Formula; Symmetry; System; Functional; Result; lab value
GaInN2; No. 166; -; PBEsol; "C33 415.8 GPa; C44 108.6 GPa; isotropic Poisson ratio (VRH) 0.295; isotropic aggregate VP 6.381 km/s; polycrystalline transverse sound velocity 3.439 km/s; Debye characteristic temperature from elastic data 514.9 K"; -
CdZnSe2; R3m; -; PBEsol; "C33 102.0 GPa; C44 17.65 GPa; isotropic Poisson ratio (VRH) 0.340; isotropic aggregate VP 3.894 km/s; polycrystalline transverse sound velocity 1.917 km/s; Debye characteristic temperature from elastic data 218.3 K"; -
Al2CuRh; No. 156; -; r²SCAN; "C33 273.9 GPa; C44 44.67 GPa; orientationally averaged unscreened plasma frequency 6.427 eV; intraband plasma frequency ωp (E ∥ ab) 6.409 eV; intraband plasma frequency ωp (E ∥ c) 6.463 eV; direction-averaged resistivity scaling figure of merit (ρ0λ) 8.684 10⁻¹⁶ Ω m²"; -
reidite (ZrSiO4); I41/a; -; PBEsol; "C33 342.3 GPa; C44 94.72 GPa; isotropic Poisson ratio (VRH) 0.304; isotropic aggregate VP 8.679 km/s; polycrystalline transverse sound velocity 4.608 km/s; Debye characteristic temperature from elastic data 716.7 K"; "ZrSiO4 (zircon, I41/amd): Poisson's ratio = 0.25 (298 K), transverse speed of sound = 4.828 km/s (single crystal, 298 K, Hill average from single-crystal elastic constants, ultrasonic pulse), Debye temperature = 725 K (from elastic constants set iii); ZrSiO4 (zircon, metamict): longitudinal speed of sound = 8.308 km/s (single crystal, 298 K, metamict (radiation-damaged), Hill average from single-crystal elastic constants, ultrasonic pulse)"
hexagonal WC; -; -; PBEsol; "C33 983.9 GPa; C44 320.0 GPa; isotropic Poisson ratio (VRH) 0.209; isotropic aggregate VP 7.141 km/s; polycrystalline transverse sound velocity 4.329 km/s; Debye characteristic temperature from elastic data 654.2 K"; C33 = 972 GPa (single crystal), C44 = 328 GPa (single crystal, ultrasonic pulse-echo), Poisson's ratio = 0.21 (ceramic), longitudinal speed of sound = 6900 m/s, transverse speed of sound = 4.4 km/s (ceramic, 98.5% dense, sound velocity measurement), Debye temperature = 493 K (hexagonal, calorimetric, computed per mole of metal atoms only, low-temperature specific heat)
α-AlH3; -; -; PBEsol; "C33 123.0 GPa; C44 57.12 GPa; isotropic Poisson ratio (VRH) 0.056; isotropic aggregate VP 8.043 km/s; polycrystalline transverse sound velocity 5.517 km/s; Debye characteristic temperature from elastic data 893.8 K"; -
SiC; No. 187; -; rev-vdW-DF2; "C33 31.95 GPa; C44 12.90 GPa; isotropic Poisson ratio (VRH) 0.232"; SiC (6H, P63mc): Poisson's ratio = 0.17
3R-AlCuO2; -; -; PBEsol; "C33 581.0 GPa; C44 37.94 GPa; isotropic Poisson ratio (VRH) 0.304; isotropic aggregate VP 7.548 km/s; polycrystalline transverse sound velocity 4.007 km/s; Debye characteristic temperature from elastic data 620.3 K"; -
scheelite HfGeO4; -; -; PBEsol; "C33 348.9 GPa; C44 80.82 GPa; isotropic Poisson ratio (VRH) 0.315; isotropic aggregate VP 6.567 km/s; polycrystalline transverse sound velocity 3.412 km/s; Debye characteristic temperature from elastic data 524.2 K"; -
beta-CuI; No. 186; -; PBEsol; "C33 87.31 GPa; C44 13.71 GPa; isotropic Poisson ratio (VRH) 0.348; isotropic aggregate VP 3.437 km/s; polycrystalline transverse sound velocity 1.660 km/s; Debye characteristic temperature from elastic data 186.9 K"; "CuI (F-43m): Debye temperature = 165 K (from elastic constants, from the elastic constants measured by Hanson et al.); CuI (zincblende, F-43m): longitudinal speed of sound = 2.797 km/s (single crystal, 300 K, Hill average of single-crystal constants, ultrasonic pulse)"
Al2PAs; P-4m2; +1.5% biaxial strain in the (001) plane; PBEsol; "C33 105.5 GPa; C44 55.51 GPa; E_strain 3.426 meV/atom; direction-averaged in-plane stress σip (positive for tension) 1.677 GPa; isotropic Poisson ratio (VRH) 0.261; isotropic aggregate VP 6.584 km/s"; -
Sc3AlN4; I4/mmm; -1% biaxial strain in the (001) plane; PBEsol; "C33 416.7 GPa; C44 182.0 GPa; E_strain 3.229 meV/atom; direction-averaged in-plane stress σip (positive for tension) -4.776 GPa; isotropic Poisson ratio (VRH) 0.202; isotropic aggregate VP 10.31 km/s"; -
CuAu-ordered Ga2PAs; No. 115; biaxially strained by +2.25% in the (001) plane; PBEsol; "C33 105.5 GPa; C44 59.78 GPa; E_strain 7.570 meV/atom; direction-averaged in-plane stress σip (positive for tension) 2.613 GPa; isotropic Poisson ratio (VRH) 0.226; isotropic aggregate VP 5.298 km/s"; -
B2NP; No. 115; uniaxially strained by +4.5% along [001]; PBEsol; "C33 492.7 GPa; C44 222.8 GPa; E_strain 24.39 meV/atom; uniaxial stress (tension positive) 20.47 GPa; isotropic Poisson ratio (VRH) 0.130; isotropic aggregate VP 12.36 km/s"; -
MgSc; R-3m; -; PBEsol; "C33 125.6 GPa; C44 26.24 GPa; frequency of the highest optical mode at Γ in the computed cell 266.8 cm⁻¹; isotropic Poisson ratio (VRH) 0.267; isotropic aggregate VP 5.973 km/s; polycrystalline transverse sound velocity 3.369 km/s"; -
ZnMgO2; No. 156; -; PBEsol; "C33 170.2 GPa; C44 42.82 GPa; isotropic Poisson ratio (VRH) 0.355; isotropic aggregate VP 6.646 km/s; polycrystalline transverse sound velocity 3.150 km/s; Debye characteristic temperature from elastic data 463.1 K"; -
Ti2InGe; P63/mmc; -; PBEsol; "C33 150.4 GPa; C44 81.27 GPa; isotropic Poisson ratio (VRH) 0.289; isotropic aggregate VP 5.025 km/s; polycrystalline transverse sound velocity 2.738 km/s; Debye characteristic temperature from elastic data 341.7 K"; -
AlB2-type TaB2; P6/mmm; -; PBEsol; "C33 482.2 GPa; C44 227.7 GPa; isotropic Poisson ratio (VRH) 0.227; isotropic aggregate VP 6.973 km/s; polycrystalline transverse sound velocity 4.143 km/s; Debye characteristic temperature from elastic data 656.0 K"; Debye temperature = 452 K (calorimetric, low-temperature heat capacity)
AlBaGeH; No. 156; -; PBEsol; "C33 63.19 GPa; C44 43.52 GPa; isotropic Poisson ratio (VRH) 0.189; isotropic aggregate VP 4.676 km/s; polycrystalline transverse sound velocity 2.895 km/s; Debye characteristic temperature from elastic data 346.2 K"; -
Ge3Si; No. 115; biaxially strained by -1.5% in the (001) plane; PBEsol; "C33 139.3 GPa; C44 65.51 GPa; E_strain 4.489 meV/atom; direction-averaged in-plane stress σip (positive for tension) -2.202 GPa; isotropic Poisson ratio (VRH) 0.228; isotropic aggregate VP 5.700 km/s"; -
TiAl3-type Ga3Ta; -; -; r²SCAN; "C33 269.4 GPa; C44 80.09 GPa; intraband plasma frequency ωp (E ∥ ab) 2.448 eV; direction-averaged resistivity scaling figure of merit (ρ0λ) 43.84 10⁻¹⁶ Ω m²; (ρλ)_ab 47.41 10⁻¹⁶ Ω m²; isotropic Poisson ratio (VRH) 0.237"; -
Nb2Mo3; R-3m; -; PBEsol; "C33 331.7 GPa; C44 115.0 GPa; orientationally averaged unscreened plasma frequency 7.449 eV; intraband plasma frequency ωp (E ∥ ab) 7.550 eV; intraband plasma frequency ωp (E ∥ c) 7.242 eV; direction-averaged resistivity scaling figure of merit (ρ0λ) 7.190 10⁻¹⁶ Ω m²"; -
hcp Sc; No. 194; -; PBEsol; "C33 106.3 GPa; C44 32.15 GPa; isotropic Poisson ratio (VRH) 0.252; isotropic aggregate VP 5.718 km/s; polycrystalline transverse sound velocity 3.292 km/s; Debye characteristic temperature from elastic data 379.2 K"; C33 = 107 GPa (hexagonal, single crystal, 298 K), C44 = 27.7 GPa (hcp, single crystal, 298 K), Poisson's ratio = 0.279 (hcp, α, 298 K), longitudinal speed of sound = 5.57 km/s (polycrystal, transducer transit time), transverse speed of sound = 3.07 km/s, Debye temperature = 360 K (hcp)
YSeH; No. 187; -; PBEsol; "C33 191.7 GPa; C44 72.28 GPa; isotropic Poisson ratio (VRH) 0.191; isotropic aggregate VP 5.622 km/s; polycrystalline transverse sound velocity 3.475 km/s; Debye characteristic temperature from elastic data 453.0 K"; -